Computed values

Cu2MnAl Heusler alloy (Fm-3m) | BLYP | volume per atom 13.6 Å^3/atom [measured: volume 13.17 Å³/atom (diffraction)]
KSb5S8 (Pc) | revPBE+D3 | volume per atom 24.0 Å^3/atom
α-Hf | r2SCAN+D3 | volume per atom 22.0 Å^3/atom [measured: volume 22.35 Å³/atom (diffraction)]
LaB4 (P4/mbm) | vdW-DF2 | volume per atom 11.6 Å^3/atom [measured: volume 11.21 Å³/atom (diffraction)]